Calculated properties

## monoclinic Ba3CoFeO7 (space group Cm, monoclinic)
r2SCAN+U results
cell volume per atom: 16.7 Å3/atom

## Fe3Pt (space group Pm-3n), no spin
GGA-PBE results
cell volume per atom: 11.9 Å3/atom
measured: Fe3Pt (Pm-3m): volume 14.49 Å³/atom (diffraction)

## monoclinic KNaCoO3 (space group P2_1, monoclinic)
r2SCAN+U results
density: 2.92 g cm⁻³
energy relative to the most stable decomposition products: 62 meV atom⁻¹

## cubic HfRuTe (space group F-43m, cubic)
r²SCAN results
incompressibility: 157 GPa